Calculated properties

BEEF-vdW gives the tetragonal LaPtAlSi2(100) surface [I4mm, No. 107] (13.0 Å thick film) a theoretical band gap of 0.00 eV.
vdW-DF-C09 predicts that the orthorhombic ZrMoSi(010) surface [Pnma, No. 62] (5.2 Å thick film) has a theoretical band gap of 0.00 eV.
PBEsol gives monoclinic SrAu3Si2 [C2/m, No. 12] a theoretical band gap of 0.00 eV.
HISS predicts that the tetragonal K2HgGeSe4(100) surface [I-42m, No. 121] (11.9 Å thick film) has a theoretical band gap of 2.92 eV.
HSE06 predicts that the hexagonal CoPdNi2(11-20) surface [P-6m2, No. 187] (3.8 Å thick film) has a theoretical band gap of 0.00 eV.
HISS gives the (010) surface of MgHgS2 [Cm] (5.7 Å film) a theoretical band gap of 3.58 eV.
HSE06 predicts that the tetragonal TiIr2In(110) surface [P4/mmm, No. 123] (10.5 Å thick film) has a theoretical band gap of 0.00 eV.
r2SCAN predicts that the (100) surface of ScTiN [Pnma] (10.6 Å film) has a theoretical band gap of 0.00 eV.
PBEsol gives the (010) surface of MnFe4Ni [Amm2] (8.5 Å film) a theoretical band gap of 0.00 eV.
HSE03 gives orthorhombic ScAgTe2O8 [Cmmm, No. 65] a theoretical band gap of 0.61 eV.
HISS gives the rhombohedral YZnAsO(11-20) surface [R-3m, No. 166] (9.8 Å thick film) a theoretical band gap of 1.90 eV. Experiment gives bulk YZnAsO (P4/nmm) a band gap of 1.9 eV (optical).
HSE12s predicts that LaRu2NiGa4 [R-3m] has a theoretical band gap of 0.00 eV.